When SnGe2Te3(010) (No. 8) (4.3 Å slab) is calculated with TPSS, the conduction band minimum below the vacuum level is 3.93 eV.

When the (10-11) surface of hexagonal-diamond Ge (P63/mmc) (7.8 Å film, hydrogen-capped) is calculated with PBE, the surface formation energy with respect to the bulk and H2 molecules is 0.380 J/m^2.

When Mg2CdPI2Cl (No. 123) is calculated with r2SCAN (remark: doubtful), the electronic density of states near the Fermi level (within about 0.4 eV) is 0.066 states/eV per atom.

We ran PBEsol on a substitutional Nb impurity at the Ti site (Nb(Ti)) in TiW2 (No. 164) (site fraction 1/9) and found that its substitutional energy is 0.06 eV.

We ran LDA on a 2D sheet of 4Hc-TaSe2 (No. 186) (3-layer) and found that its electronic density of states near the Fermi level (within about 0.2 eV) is 0.789 states/eV per atom.

We ran r2SCAN on a neutral interstitial H atom (H(i)) in KLiTa2O6 (No. 25) (30-atom cell, μi = μi(pure element)) (remark: doubtful: it includes the strain energy of another functional's geometry) and found that its energy of formation is 0.93 eV.

We ran LDA on Al2SeS(100) (No. 31) (7.5 Å slab) and found that its IP is 6.10 eV.

We ran r2SCAN on Ba2CdAs2(100) (No. 36) (9.1 Å slab) and found that its γ_surf is 0.78 J/m^2.

When Nb2Br5Cl3 (No. 8) is calculated with r2SCAN+D3(BJ)-ATM, the cell volume per atom is 27.8 Å³ per atom.

We ran PBE+D3(BJ) on a 2D sheet of AuBr (No. 138) (2-layer) and found that its conduction band minimum below the vacuum level is 3.62 eV.

When a substitutional Sc impurity at the Sn site (Sc(Sn)) in BaPbSn2O6 (No. 121) (site fraction 1/6) is calculated with vdW-DF-C09 (remark: doubtful), the net spin magnetisation per cell is 0.021 μB and the maximum atom-resolved spin moment is 0.002 μB.

We ran HSE06@PBE on clinopyroxene MgGeO3(001) (10.3 Å slab) and found that its calculated lowest direct bandgap is 3.800 eV. Measurements on bulk MgGeO3 (Pbca) find an optical gap of 5.68 eV (polycrystal, 295 K, diffuse reflectance).

We ran r2SCAN on a neutral P vacancy (site 1 of 2) in Al4P3Sb (Amm2) (32-atom cell, from the pure elements) (remark: doubtful) and found that its energy of formation is 3.70 eV.

We ran PBEsol on Sn(0001) (No. 194) (7.5 Å slab, dangling bonds saturated with H) and found that its calculated VBM–CBM gap is 0.29 eV. Measurements on bulk Sn (Fd-3m) find a band gap of 0 eV (at an unstated temperature).

We ran PBEsol on the (10-10) surface of Pd2Si (P-62m) (22.4 Å film) and found that its work function φ is 4.82 eV. As measured, Pd2Si (P-62m) has a work function of 5.1 eV (approximate mid-value of reported values).

When wurtzite ZnO(10-10) (No. 186) (11.4 Å slab) is calculated with LDA, the calculated lowest direct bandgap is 0.872 eV. Experiment gives bulk ZnO (hexagonal, P63mc) a band gap of 3.35 eV.